formula & symmetry & case & theory & result & expt. \\
\hline
Al₃Ga₂Ta₆Zn & C2, no. 5 & - & HISS & mean density of states in a window of roughly ±0.4 eV centred on E_F 0.305 states/eV per atom; Ta₂ZnAl–Ta₂GaAl mixing energy (Amm2 endmembers as reference) -10.60 meV per atom & - \\
MgMoN2 & P63/mmc & +1% biaxial strain in the (0001) plane & DFT-r2SCAN & cell volume per atom 9.8 Å^3/atom & unstrained MgMoN2 (P63/mmc): volume = 9.68 Å³/atom (298 K, diffraction) \\